First-principles data

| compound | space group | case | method | remark | mean atomic volume [A^3/atom] | experiment |
|---|---|---|---|---|---|---|
| CeCu2Si2 | I4/mmm | at p = 4 GPa | MACE-MPA-0 (machine-learned potential) | - | 15.9 | CeCu2Si2 (I4/mmm) at ambient pressure: volume = 16.59 Å³/atom (198 K, diffraction) |
| C12H4I4O2S4 | P-1 | - | rVV10 | - | 16.7 | volume = 17.76 Å³/atom (300 K, diffraction) |
| LaMnTiSn2 | I-4m2 | - | r²SCAN | doubtful | 24.3 | - |
| ordered Mg0.5Hg0.5S | Pmc21 | - | HSE06 | - | 24.3 | - |
| Zr3Co2Cu | P4/mmm | - | MACE-MPA-0 (machine-learned potential) | - | 16.7 | - |
| Nb3Ir | Pm-3n | - | SOGGA | - | 16.5 | volume = 16.89 Å³/atom (diffraction) |
| W2GaC | R3m | - | r2SCAN+SOC | - | 13.0 | - |
| Sr2CoGe | R3m | uniaxially strained by +1% along [0001] | HSE06 | - | 31.0 | - |
| CrFe3 | R-3m | - | MEAM (force field) | - | 11.8 | - |
| ordered Zr0.5Ti0.5O2 | P2/c | - | SevenNet-l3i5 (machine-learned potential) | - | 11.0 | - |
| Ag2NiAu | P4/mmm | at 4.5 GPa | HSE06 | - | 15.2 | - |
| C4H12F4O2Se2Sn2 | P-1 | - | LDA | - | 10.5 | - |
| ZrTaAl | P63/mmc | - | mBEEF | - | 18.2 | - |
| Ag9Cu | C2/m | +1% uniaxial strain along [001] | PET-OMat-S (machine-learned potential) | - | 17.3 | - |
| Cr3W6Ta2 | C2/m | - | r²SCAN | - | 15.2 | - |
| elpasolite Cs2NaInF6 | - | - | LDA | - | 16.1 | volume = 17.65 Å³/atom (diffraction) |